{"compound": "hexagonal Ru2B3", "space_group": "P63/mmc", "system": "Ru-site Nb (Nb_Ru), 1 of 16 replaced", "method": "r2SCAN", "cell length a [angstrom]": 2.906, "unit-cell parameter c [angstrom]": 12.92, "mean dopant–neighbour distance over the 7 closest atoms [angstrom]": 2.259, "relative change in volume per atom [%]": 0.979}
{"compound": "rhombohedral InAl3As3Sb", "space_group": "R3m", "method": "r2SCAN", "cell length a [angstrom]": 4.179, "unit-cell parameter c [angstrom]": 41.01}
{"compound": "MgZrGa6", "space_group": "P4/mmm", "system": "Hg substituting for Ga (site 2 of 2), 1 in 24", "method": "r2SCAN", "cell length a [angstrom]": 5.870, "unit-cell parameter c [angstrom]": 4.040, "mean dopant–neighbour distance over the 12 closest atoms [angstrom]": 2.955, "relative change in volume per atom [%]": 1.056}
{"compound": "rhombohedral Y8GeAs3Te4", "space_group": "R-3m", "method": "r2SCAN", "cell length a [angstrom]": 8.425, "unit-cell parameter c [angstrom]": 21.20}
{"compound": "BaNiGe", "system": "(001) film, about 8 Å thick (on the ordered crystal's own axes)", "method": "PBEsol", "cell length a [angstrom]": 7.706, "lattice parameter b [angstrom]": 9.799, "mean nearest-neighbour distance [angstrom]": 2.557, "distance between the outermost atomic planes [angstrom]": 6.565}
{"compound": "orthorhombic Re3Ru", "space_group": "Imm2", "method": "r2SCAN", "cell length a [angstrom]": 2.739, "lattice parameter b [angstrom]": 8.795, "unit-cell parameter c [angstrom]": 4.782, "ρ [g/cm3]": 19.02, "mean nearest-neighbour distance [angstrom]": 2.689, "separation of the closest pair of atoms [angstrom]": 2.686}
{"compound": "rhombohedral Ba2RhCu2", "space_group": "R-3m", "system": "Cu-site Ni (Ni_Cu), 1 of 14 replaced", "method": "r2SCAN", "cell length a [angstrom]": 4.335, "unit-cell parameter c [angstrom]": 28.27, "mean dopant–neighbour distance over the 10 closest atoms [angstrom]": 2.797, "relative change in volume per atom [%]": -0.460}
{"compound": "WMoSSe3", "system": "isolated sheet", "method": "HSE06", "cell length a [angstrom]": 3.254, "lattice parameter b [angstrom]": 5.629, "distance between the outermost atomic planes [angstrom]": 3.360}
{"compound": "WMoSe3Te", "space_group": "Pmm2", "system": "S substituting for Se (site 2 of 3), 1 in 12", "method": "r²SCAN+D3(BJ)", "cell length a [angstrom]": 3.351, "lattice parameter b [angstrom]": 13.36, "unit-cell parameter c [angstrom]": 5.795, "mean dopant–neighbour distance over the 3 closest atoms [angstrom]": 2.418, "relative change in volume per atom [%]": -0.735}
{"compound": "monoclinic Ca2TeO5", "space_group": "C2/c", "method": "r2SCAN", "cell length a [angstrom]": 11.07, "lattice parameter b [angstrom]": 5.436, "unit-cell parameter c [angstrom]": 7.503}
{"compound": "monoclinic BeZnS2", "space_group": "Cm", "method": "PBEsol", "cell length a [angstrom]": 6.247, "lattice parameter b [angstrom]": 3.608, "unit-cell parameter c [angstrom]": 6.277, "ρ [g/cm3]": 3.446, "mean nearest-neighbour distance [angstrom]": 2.152, "average distance from S to its 4 nearest neighbors [angstrom]": 2.216}
{"compound": "monoclinic WAlO4", "space_group": "C2/m", "system": "W-site Ag (Ag_W), 1 of 8 replaced", "method": "HSE06", "cell length a [angstrom]": 9.150, "lattice parameter b [angstrom]": 5.780, "unit-cell parameter c [angstrom]": 4.582, "mean dopant–neighbour distance over the 6 closest atoms [angstrom]": 2.188, "relative change in volume per atom [%]": 2.496}
{"compound": "monoclinic AuTlBr4", "space_group": "C2/m", "method": "r²SCAN+rVV10", "cell length a [angstrom]": 7.726, "lattice parameter b [angstrom]": 12.86, "unit-cell parameter c [angstrom]": 4.157, "β (conventional cell) [°]": 109.7}
{"compound": "cubic HfCr2", "space_group": "Fd-3m", "method": "r2SCAN", "cell length a [angstrom]": 7.054, "measured": "a = 7.14 Å"}
{"compound": "trigonal InGa2N2As", "space_group": "P3m1", "method": "r2SCAN", "cell length a [angstrom]": 3.568, "unit-cell parameter c [angstrom]": 17.71}
{"compound": "tetragonal NaMnBi", "space_group": "P4/nmm", "method": "PBEsol", "cell length a [angstrom]": 4.405, "unit-cell parameter c [angstrom]": 7.566, "measured": "a = 4.527, c = 7.672 Å (powder, 16 K, neutron diffraction)"}
{"compound": "hexagonal KZnP", "space_group": "P63/mmc", "system": "P-site As (As_P), 1 of 8 replaced", "method": "r2SCAN", "cell length a [angstrom]": 4.079, "unit-cell parameter c [angstrom]": 10.16, "mean dopant–neighbour distance over the 3 closest atoms [angstrom]": 2.414, "relative change in volume per atom [%]": 1.062}
{"compound": "cubic IrSn2", "space_group": "Fm-3m", "system": "Sn-site W (W_Sn), 1 of 16 replaced", "method": "r2SCAN", "cell length a [angstrom]": 6.341, "mean dopant–neighbour distance over the 4 closest atoms [angstrom]": 2.565, "relative change in volume per atom [%]": -0.971}
{"compound": "A-site-ordered perovskite NaCu3V4O12", "system": "Cu-site Zn (Zn_Cu), 1 of 6 replaced", "method": "r2SCAN", "cell length a [angstrom]": 7.218, "mean dopant–neighbour distance over the 4 closest atoms [angstrom]": 1.996, "relative change in volume per atom [%]": 0.413}
{"compound": "In5Ga2Sb7", "space_group": "I-4m2", "method": "r2SCAN", "cell length a [angstrom]": 4.547, "unit-cell parameter c [angstrom]": 45.18}
{"compound": "tetragonal Ba2Mg4InGa3", "space_group": "P-4m2", "system": "Mg-site Li (Li_Mg) (site 2 of 3), 1 of 16 replaced", "method": "r2SCAN", "cell length a [angstrom]": 4.811, "unit-cell parameter c [angstrom]": 11.62, "mean dopant–neighbour distance over the 4 closest atoms [angstrom]": 2.802, "relative change in volume per atom [%]": -0.152}
{"compound": "monoclinic Ca6Si2O", "space_group": "P21/c", "system": "Ca-site Mg (Mg_Ca) (site 1 of 3), 1 of 24 replaced", "method": "HSE06", "cell length a [angstrom]": 6.774, "lattice parameter b [angstrom]": 6.921, "unit-cell parameter c [angstrom]": 11.72, "average distance from the dopant site to its nearest neighbor [angstrom]": 2.762, "relative change in volume per atom [%]": -0.674}
{"compound": "monoclinic GaNbO4 (gallium niobate)", "space_group": "C2/m", "system": "O-site S (S_O) (site 1 of 4), 1 of 24 replaced", "method": "HSE06", "cell length a [angstrom]": 12.92, "lattice parameter b [angstrom]": 3.764, "unit-cell parameter c [angstrom]": 6.653, "mean dopant–neighbour distance over the 2 closest atoms [angstrom]": 2.255, "relative change in volume per atom [%]": 3.329}
{"compound": "rhombohedral In7Te10", "space_group": "R32", "system": "Te-site Mo (Mo_Te) (site 3 of 5), 1 of 20 replaced", "method": "r2SCAN", "cell length a [angstrom]": 14.85, "unit-cell parameter c [angstrom]": 19.09, "mean dopant–neighbour distance over the 2 closest atoms [angstrom]": 2.928, "relative change in volume per atom [%]": -5.360}